PET-OMat-S (machine-learned potential) gives aluminum orthophosphate [P3$_1$21] (at 15 GPa) an average volume per atom of 10.4 Å³/atom. As measured, AlPO4 (P-43n) at ambient pressure has a volume of 20.62 Å³/atom (295 K, diffraction).
MACE-MPA-0+D3(BJ) (machine-learned potential) predicts that B2NP [P-6m2] has an elastic stiffness coefficient c$_{44}$ of 10.62 GPa and a ν$_{VRH}$ of 0.316.